Computed values

At the DFT-PBE level, bcc elemental bismuth shows a DOS within ~0.2 eV of EF of 0.678 states/eV per atom and a ⟨vF⟩ of 13.14 10⁵ m/s.
According to PET-OMat-S+D3(BJ) (machine-learned potential), BaSr2PAs in #99 (remark: without LO-TO splitting) has a highest Γ-point phonon frequency of 261 cm⁻¹.
In experiments on unstrained MgTe (β, wurtzite, P63mc), the band gap is 3.49 eV (direct). At the GW (G0W0@PBEsol) level, wurtzite magnesium telluride (+1.6% uniaxial strain along [0001]) shows a calculated Eg^dir of 3.434 eV.
According to PET-OMAD-S (machine-learned potential), ordered Hf0.25Zr0.75 in #187 has a ΔEf of 0.00 eV per atom.
At the DFT-r2SCAN level, ThNi2Ge2 in #129 shows a ΔEf of -0.74 eV per atom.
According to PBEsol+D3(BJ), LiGaO2 in P4/mmm (+1.6% uniaxial strain along [001]) has a hole effective mass (harmonic mean over directions) of 1.162 mₑ, a strain energy per atom of 3.276 meV/atom and an applied uniaxial stress (σ > 0 for tension) of 7.880 GPa.
According to r2SCAN+rVV10, La3LuO6 in #8 has an electron effective mass m* of 1.42 mₑ.
At the DFT-PBEsol level, Ga2CS in #160 (+1% uniaxial strain along [0001]) (remark: without LO-TO splitting) shows a highest Γ-point phonon frequency of 630 cm⁻¹.
At the PET-MAD-S 1.6 (machine-learned potential) level, Sc5InN6 in #123 shows a lowest optical phonon frequency at Γ (imaginary shown as negative) of 108.6 cm⁻¹.
According to DFT (LDA), CdSn3O4 in #99 (on the lattice of MgSn3O4) (remark: doubtful: the gap is so narrow that the bands may be inverted) has an electron effective mass m* of 0.82 mₑ.
When Mo (Im-3m) is measured, the plasma energy is 7.5 eV. When Mo (Im-3m) is measured, the product of resistivity and mean free path is 6.2 10⁻¹⁶ Ω m² (film, 295 K, by Fuchs' model, Fuchs-Sondheimer fit of resistivity against thickness). At the RPBE level, Mo in Im-3m shows a DOS within ~0.2 eV of EF of 0.635 states/eV per atom, a ⟨vF⟩ of 7.679 10⁵ m/s, a Drude plasma energy ħω_p averaged over directions of 8.364 eV and a ρ0λ averaged over transport directions of 6.219 10⁻¹⁶ Ω m².
According to PET-OMAD-S (machine-learned potential), Hf2ZrNb2N5 in #160 has an average volume per atom of 11.1 Å3/atom.